According to DFT (LDA), rock-salt CaTe (Fm-3m, no. 225) has a lattice constant a of 6.213 Å. In the lab, it shows a = 6.345 Å (rocksalt). At the G₀W₀@r2SCAN level, SbSeI (Pnma, no. 62) (on the r2SCAN+rVV10 structure) shows a calculated least direct gap of 2.23 eV. At the revPBE+D3 level, half-Heusler ErPdBi shows a formation energy of -0.90 eV/atom. According to DFT-r2SCAN, GdAg$_{2}$ intermetallic (I4/mmm, no. 139) has a lattice constant a of 3.747 Å and a lattice constant c of 9.299 Å. Experimentally, it has a = 3.728, c = 9.296 Å (MoSi2 type, X-ray diffraction). At the DFT (LDA) level, schafarzikite (FeSb$_{2}$O$_{4}$) (remark: the same as without the splitting, since it is a metal in LDA) shows a highest phonon at Γ with LO-TO splitting of 637 cm⁻¹. According to RPBE, vacancy-ordered double perovskite Rb$_{2}$TeBr$_{6}$ has a volume of 43.7 Å³/atom. At the r2SCAN, Reuss's bound at 300 K level, zircon-type ErVO$_{4}$ shows a bulk modulus of 144 GPa. Experiment gives it a bulk modulus of 136 GPa (from Brillouin-scattering elastic constants). At the HSE06+D3 level, brunogeierite (Fe$_{2}$GeO$_{4}$) (remark: D3 may have made this false) shows a calculated least direct gap of 2.20 eV. In experiments on Fe2GeO4 (Fd-3m), the optical gap is 2.3 eV (spinel, single crystal, approximate, optical absorption edge). According to HSEsol, orthorhombic SmAlO$_{3}$ has an elastic constant C33 of 419 GPa, an elastic constant C44 of 155 GPa and an elastic constant C66 of 157 GPa. At the DFT-PBE level, copper hydride (CuH) (P6$_{3}$mc, no. 186) shows a volume of 8.1 Å³/atom. Experiment gives it a volume of 8.36 Å³/atom (diffraction). According to PBE+D3, β-Ga$_{2}$O$_{3}$ has an electronic permittivity of 4.17. In the lab, Ga2O3 (C2/m) shows an electronic permittivity of 3.57 (β). According to HSEsol, LuMnO3 (P63cm) has a calculated band gap of 2.66 eV. Measurements on it find a band gap of 1.1 eV (single crystal, onset of optical conductivity). At the PBE0 level, rock-salt GdN shows a volume of 15.4 Å³/atom. In experiments on it, the volume is 15.62 Å³/atom (diffraction). At the HSE06+D3 level, ErPt2 (Fd-3m) shows a formation energy of -1.24 eV/atom. In experiments on ErPt2 (Fd-3m), the formation enthalpy is -1.117 eV/atom (powder, direct synthesis calorimetry). At the PBE+U level, CdCr$_{2}$Se$_{4}$ spinel (remark: of the electrons alone, at long wavelengths) shows a refractive index of 3.45 and a birefringence of 0.000. Experimentally, it has a refractive index of 3.02 (spinel, 298 K). At the revPBE level, sillenite Bi$_{12}$SiO$_{20}$ shows a formation energy of -1.22 eV/atom. At the B3LYP level, cotunnite-type SnCl$_{2}$ (Pnma, no. 62) (on the r2SCAN+rVV10 structure) (remark: it relaxed far from the starting structure) shows a calculated band gap of 4.40 eV. Measurements on SnCl2 (Pnma) find a band gap of 3.9 eV (300 K, diffuse reflectance). According to BEEF-vdW, w-AlN has an isotropic shear modulus of 125 GPa, an isotropic Young's modulus of 308 GPa, an isotropic Poisson's ratio of 0.234, an elastic constant C11 of 379 GPa, an elastic constant C12 of 125 GPa and an elastic constant C13 of 93.4 GPa. Experiment gives it a shear modulus of 137 GPa (ceramic, 298 K, hot-pressed), a Young's modulus of 330 GPa (hexagonal), a Poisson's ratio of 0.25 (ceramic, hot-pressed), a C11 of 410 GPa, a C12 of 149 GPa (wurtzite, 298 K) and a C13 of 100 GPa (wurtzite, 300 K). At the RPBE level, Bi2ZnB2O7 (Pba2) shows an electronic permittivity of 4.49. At the r2SCAN with independent particles and r2SCAN's gap, at long wavelengths level, scandium fluoride (ScF$_{3}$) (Pm-3m, no. 221) (on the r2SCAN structure) shows a refractive index of 1.47 and a birefringence of 0.000. Experiment gives it a refractive index of 1.401 (at 589 nm, only one index listed). According to revTPSS, lanthanum nickel carbide (LaNiC$_{2}$) (Amm2, no. 38) has a lattice constant a of 3.958 Å, a lattice constant b of 4.538 Å and a lattice constant c of 6.106 Å. When LaNiC2 (Amm2) is measured, a = 3.956, b = 4.563, c = 6.204 Å (on the paper's own axes). At the PBE0 level, α-Sm (R-3m, no. 166) (remark: perhaps far from converged in the k-mesh) shows a Debye temperature of 190 K. In experiments on it, the Debye temperature is 147 K (calorimetric). According to DFT (LDA), potassium niobium oxide (K$_{4}$Nb$_{6}$O$_{17}$) (Pna2$_{1}$, no. 33) (remark: the highest of several in any direction) has a LO phonon at Γ of 946 cm⁻¹. According to LAK, CaB$_{4}$O$_{7}$ (P2$_{1}$/c, no. 14) has a formation energy of -2.77 eV/atom. In the lab, it shows a formation enthalpy of -3488 kJ/mol (298 K). At the r2SCAN0 level, diaspore (AlO(OH)) (Pnma) shows a formation energy of -2.56 eV/atom. Measurements on it find a formation enthalpy of -1000 kJ/mol (α, orthorhombic, 298.15 K). At the revPBE level, zinc scandium sulfide (ZnSc$_{2}$S$_{4}$) (Fd-3m, no. 227) shows a lattice constant a of 10.626 Å. Experimentally, ZnSc2S4 (Fd-3m) has a = 10.483 Å (spinel). According to vdW-DF-cx, orthorhombic CrAs has a bulk modulus of 99 GPa. According to revPBE+D3, face-centered cubic Pd has a bulk modulus of 203 GPa. In experiments on it, the bulk modulus is 180.8 GPa (298 K, isothermal). At the optB86b-vdW level, Cs$_{2}$CO$_{3}$ (P2$_{1}$/c, no. 14) shows a lattice constant a of 6.075 Å, a lattice constant b of 10.115 Å, a lattice constant c of 8.105 Å and a cell angle β of 97.84 degrees. At the DFT-r2SCAN level, cubic Cs$_{2}$SnBr$_{6}$ shows a formation energy of -1.45 eV/atom. According to AM05, sodium titanium oxide (Na$_{2}$Ti$_{6}$O$_{13}$) (C2/m, no. 12) has a volume of 12.2 Å³/atom. In the lab, it shows a volume of 12.20 Å³/atom (diffraction). According to AM05, half-Heusler TiNiSn (F-43m) has an isotropic shear modulus of 75.2 GPa, an isotropic Young's modulus of 191 GPa, an isotropic Poisson's ratio of 0.271, an elastic constant C11 of 247 GPa, an elastic constant C12 of 85.4 GPa and an elastic constant C13 of 85.4 GPa. In experiments on TiNiSn (F-43m), the shear modulus is 67.5 GPa (half-Heusler, isotropic polycrystal, printed as c44, RUS), the Young's modulus is 171.6 GPa (half-Heusler, polycrystal, hot-pressed, RUS) and the Poisson's ratio is 0.271 (half-Heusler, polycrystal, RUS).